Calculated properties

[DFT (PBE)] orthorhombic GeO₄Sn (No. 65), strained +2.25% in shear between [100] and [001] (remark: without LO-TO splitting): highest Γ-point phonon frequency = 727 1/cm
[r2SCAN+D3(BJ)-ATM] rhombohedral AlN₂Sc (No. 166) (remark: without LO-TO splitting): highest Γ-point phonon frequency = 708 1/cm
[Vashishta (force field)] zinc-blende InP (F-43m), +1% biaxial strain in the (001) plane, other dimensions held (remark: without LO-TO splitting): highest Γ-point phonon frequency = 305 1/cm [expt.: InP (F-43m): highest zone-centre phonon = 304 cm⁻¹ (at room temperature, by Raman scattering, on a single crystal)]
[DFT (PBE)] rhombohedral HgSeTeZn (No. 160) (remark: without LO-TO splitting): highest Γ-point phonon frequency = 162 1/cm
[PET-MAD-S 1.6 (machine-learned potential)] rhombohedral As₂BePb (No. 160) (remark: without LO-TO splitting): highest Γ-point phonon frequency = 425 1/cm
[PET-OMat-S (machine-learned potential)] 3R-calcium disilicide (remark: without LO-TO splitting): highest Γ-point phonon frequency = 410 1/cm [expt.: CaSi2 (layered Zintl phase, R-3m): highest zone-centre phonon = 415 cm⁻¹ (powder, Raman spectroscopy)]
[DFT (PBEsol)] α-boron, +1.5% [11̄00] uniaxial strain (remark: without LO-TO splitting): highest Γ-point phonon frequency = 1176 1/cm
[DFT (PBE)] SrBaHf2O6 (P4/mmm), +1.6% biaxial strain in the (110) plane (remark: without LO-TO splitting): highest Γ-point phonon frequency = 697 1/cm